First-principles data

DFT (PBEsol) predicts that Hf2SnGeO8 (space group I-4m2) (remark: doubtful) has a hole mass (harmonic mean over directions) of 1.637 m_e. hybrid DFT (HSE06) predicts that RbLiZnS2 (space group I-4m2) has a calculated smallest direct gap of 3.731 eV. DFT (PBEsol) predicts that CoNi2Pd (space group R-3m) has a volume of 12 Å³/atom. rVV10 gives TiPt2S3Se3 (space group Cm) (-1.5% biaxial strain in the (001) plane) (remark: without LO-TO splitting) a highest zone-center phonon of 385 cm-1. DFT (r2SCAN) predicts that TiNbNi2Zn2 (space group P-3m1, No. 164) (at 20 gigapascals) has a volume of 12 Å³/atom. hybrid DFT (HSE06) gives Ti2Ni (space group I4/mcm, No. 140) a lowest optical phonon at the zone centre (negative if imaginary) of 116.2 cm⁻¹. When unstrained AgAlS2 (chalcopyrite, I-42d) is measured, the band gap is 3.13 eV. WC gives AgAlS2 (space group R-3m) (+2% biaxial strain in the (0001) plane) a calculated smallest direct gap of 2.191 eV. As measured, YVO4 (I41/a) has a highest zone-centre phonon of 828 cm⁻¹ (Raman scattering). DFT (PBEsol) predicts that scheelite-type yttrium vanadate (remark: without LO-TO splitting) has a highest zone-center phonon of 832 cm-1. DFT-LDA gives BiSbNb2O8 (space group I-4) (remark: doubtful: it includes the strain energy of another functional's geometry) an energy of mixing from BiNbO4 and SbNbO4 in the I41/a structure of 2.505 meV/atom. When unstrained HfSe2 (CdI2-type layered hexagonal, P-3m1) is measured, the band gap is 1.22 eV (single crystal, 300 K, optical absorption). TPSSh gives 1T-hafnium(IV) selenide (space group P-3m1, No. 164) (ε_[0001] = -1%, uniaxial) a calculated band gap of 1.0 eV. PET-OMAD-S+D3(BJ) (machine-learned potential) gives YZnAsS (space group R-3m, No. 166) a shear modulus (Hill average) of 28.65 GPa, a Young's modulus (Hill average) of 76.40 GPa, an elastic constant C11 of 115.2 GPa, an elastic constant C12 of 66.15 GPa, an elastic constant C13 of 53.27 GPa and an elastic constant C33 of 113.7 GPa. DFT (r2SCAN) predicts that CsRbGe2F6 (space group Pm) (on the lattice of CsKGe2F6) has a lowest optical phonon at the zone centre (negative if imaginary) of 38.98 cm⁻¹. hybrid DFT (HSE06) predicts that Hf4PbGe (space group I422, No. 97) has a bulk modulus of 127 GPa. MS0 predicts that ZrAuIn (space group F-43m, No. 216) (lattice parameters set to TiAuIn values) has a calculated smallest direct gap of 0.851 eV. DFT (r2SCAN) gives ScIn2N3 (space group P-3m1, No. 164) (under biaxial strain of -2.25% in the (0001) plane, other dimensions fixed) a mean distance to the nearest neighbour of 2.261 Å, a shortest distance from N to its first shell of neighbours of 2.230 Å and a longest distance from N to its first shell of neighbours of 2.295 Å. PET-OMAD-S (machine-learned potential) gives ZrSn3O8 (space group Immm, No. 71) a shear modulus (Hill average) of 58.03 GPa, a Young's modulus (Hill average) of 157.8 GPa, a highest zone-centre vibration of the computed cell of 741.0 cm⁻¹, an energy of mixing from SnO2 and ZrO2 in the P42/mnm structure of 19.45 meV/atom, a Poisson's ratio (Hill average) of 0.360 and a longitudinal speed of sound in a polycrystal of 6.409 km/s. HLE17 predicts that PtN2O2 (space group R-3m) (remark: doubtful) has an electron effective mass of 5.47 m_e. DFT (PBEsol) gives CdAl4Sb4Se (space group R3m, No. 160) a volume of 29 Å³/atom. DFT-LDA predicts that fluorite-type cobalt disilicide (space group Fm-3m, No. 225) (+4.5% [110]/[001] shear strain) has a density of states within about 0.2 eV of the Fermi level of 0.342 states/eV per atom, a mean Fermi velocity of 7.372 10⁵ m/s, an energy relative to the unstrained cell of 7.951 meV/atom and a shear stress of 4.445 GPa. PET-OMAD-S (machine-learned potential) predicts that SnGeS4 (space group I-4) (+4.5% biaxial strain in the (100) plane, other dimensions held) has a lowest optical phonon at the zone centre (negative if imaginary) of 62.22 cm⁻¹. TM gives BaMgAl (space group I4/mmm) (-2% uniaxial strain along [110]) a density of states within about 0.2 eV of the Fermi level of 0.680 states/eV per atom, an energy relative to the unstrained cell of 1.884 meV/atom and a uniaxial stress, positive in tension of -0.999 GPa. GFN1-xTB (tight binding) gives Nb8V (space group I4/mmm, No. 139) (remark: without LO-TO splitting) a highest zone-center phonon of 217 cm-1. PET-OMat-S (machine-learned potential) gives Nb2CoPd3 (space group C2, No. 5) a shear modulus (Hill average) of 60.95 GPa, a Young's modulus (Hill average) of 163.8 GPa, a highest zone-centre vibration of the computed cell of 236.3 cm⁻¹, an energy of mixing from NbPd2 and NbCo2 in the Immm structure of 54.60 meV/atom, a Poisson's ratio (Hill average) of 0.344 and a longitudinal speed of sound in a polycrystal of 5.024 km/s. hybrid DFT (HSE06) gives Na2AuCoO4 (space group Cm, No. 8) (under biaxial strain of +0.75% in the (100) plane) a volume of 15 Å³/atom.